Calculated properties

According to DFT-LDA, a two-dimensional crystal of HfSSe has an E_vac − E_CBM of 5.27 eV.
According to PET-OMat-S (machine-learned potential), Bi2FeAlO6 (R3) has a bulk modulus B_0 of 116 GPa.
At the HSE06@PBE level, AlGaO3 (R32) shows a calculated band-gap energy of 5.86 eV. When AlGaO3 (alloy, R-3c) is measured, the band gap is 6.45 eV (film, XPS energy-loss onset).
At the MACE-MPA-0 (machine-learned potential) level, Tl3Cu5O4 (Cm, No. 8) shows an average volume per atom of 18.1 Å³ per atom.
At the WC level, PbFe2HfO6 (R32, No. 155) shows a density of states within about 0.2 eV of the Fermi energy of 0.449 states/eV per atom, a spin polarization near E_F of -79.26 % and a maximum local spin moment of 2.545 μB.
According to DFT (PBEsol), InVSe4 (P21/c, No. 14) (uniaxial strain ε = +1% along [010]) has an a of 6.252 Å, a length of lattice vector b of 6.409 Å, a lattice constant c of 6.345 Å, a density of 6.295 g cm⁻³, an average nearest-neighbor distance of 2.510 Å and a shortest Se nearest-neighbour distance of 2.441 Å.
According to DFT (PBEsol), Ga2AsP (Cm, No. 8) (uniaxial strain ε = -2% along [001]) has an average volume per atom of 21.0 Å³ per atom.
At the DFT-LDA level, Pt3Pd4NiSi8 (Pm, No. 6) (at 9 GPa) shows an a of 5.417 Å, a length of lattice vector b of 3.431 Å, a lattice constant c of 11.69 Å, a density of 9.889 g cm⁻³, an average nearest-neighbor distance of 2.365 Å and a shortest Ni nearest-neighbour distance of 2.303 Å.